At the GFN1-xTB (tight binding) level, PbSi4C3Ge2 in R3m shows a mean atomic volume of 16.1 Å^3/atom.
At the r²SCAN level, MnCa2Ba2F10 in C2/m shows a maximum site-projected spin moment of 4.620 μB.
According to GGA-PBE, B2 TiRu in Pm-3m (+1.6% biaxial strain in the (110) plane) has a mean atomic volume of 14.9 Å^3/atom. Experimentally, unstrained TiRu (Pm-3m) has a volume of 14.47 Å³/atom (diffraction).
At the PBE+D3(BJ) level, Sb4S3Se3 in Pm (under biaxial strain of +2.4% in the (001) plane) shows a mean atomic volume of 25.5 Å^3/atom.
According to PET-MAD-S 1.6 (machine-learned potential), MgCd5Se6 in P3m1 has a mean atomic volume of 28.4 Å^3/atom.
At the GGA-PBEsol level, Si3GeSn2 in Imm2 (-1.5% axial strain in the [010] direction) shows a d_max from Si to its first coordination shell of 2.558 Å and a mean lateral strain ε_lat of 0.369 %.
According to PET-MAD-S 1.6 (machine-learned potential), HfSrO3 in Imma (under biaxial strain of +3% in the (001) plane) has an energy relative to the unstrained structure of 21.86 meV/atom and a direction-averaged in-plane stress σip (positive for tension) of 8.252 GPa.
According to GGA-PBEsol, MoZrCuO6 in P42nm has a maximum site-projected spin moment of 0.574 μB.